First-principles data

cubic double perovskite Sr₂CrNbO₆, AFM, alternating (001) planes by HSE06 -> calculated band-gap energy 3.3 eV [experimental value: Sr2CrNbO6 (Fm-3m): band gap 2.36 eV (diffuse reflectance)]
Cu₄Ag₂Al₉ (#5) by LDA -> calculated band-gap energy 0.0 eV
ordered Cs₀.₅Rb₀.₅LaO₂ (#187) by r2SCAN -> calculated band-gap energy 3.5 eV
Bi₃GaS₃Te₃ (#6), under biaxial strain of +2.4% in the (001) plane, other dimensions fixed by GW (G0W0@r2SCAN) -> calculated band-gap energy 1.1 eV